Calculated properties

Calculations on TiWTaAl (F-43m, cubic) with AM05 yield an average volume per atom of 15.9 A^3/atom.

Experiment gives CdTe (F-43m) a volume of 34.01 Å³/atom (diffraction). Calculations on cadmium(II) telluride (P63/mmc, hexagonal) with AM05 yield an average volume per atom of 27.6 A^3/atom.

Calculations on zinc-blende AlP (F-43m) with PET-OMat-S+D3(BJ) (machine-learned potential) yield an average volume per atom of 20.3 A^3/atom.

Experimentally, Au (Fm-3m) has a volume of 16.96 Å³/atom (diffraction). Calculations on Au (Fm-3m) with PBEsol yield an average volume per atom of 17.0 A^3/atom.

With PBE, we obtain for NbZrN2 (P-6m2, hexagonal) an average volume per atom of 11.5 A^3/atom.

In the lab, Ti (P63/mmc) at ambient pressure shows a volume of 17.66 Å³/atom (diffraction). With PET-OMAD-S (machine-learned potential), we obtain for Ti (P6/mmm) (at 6 GPa) an average volume per atom of 15.7 A^3/atom.

Calculations on lithium borocarbide (P63/mmc, hexagonal) (at p = 6 GPa) with PW91 yield an average volume per atom of 7.4 A^3/atom.

Calculations on HfTaCN (P3m1, trigonal) with revPBE yield an average volume per atom of 11.7 A^3/atom.

Calculations on MoNbSi (P3m1, trigonal) with PBE yield an average volume per atom of 16.7 A^3/atom.

In the lab, PtIn2 (Fm-3m) shows a volume of 21.48 Å³/atom (diffraction). With PBEsol, we obtain for fluorite-type PtIn2 an average volume per atom of 21.6 A^3/atom.

Calculations on HgAl2Te4 (I-4) with PET-MAD-S 1.6 (machine-learned potential) yield an average volume per atom of 32.9 A^3/atom.

With r2SCAN+SOC, we obtain for TiTaMo2 (Fm-3m, cubic) an average volume per atom of 16.2 A^3/atom.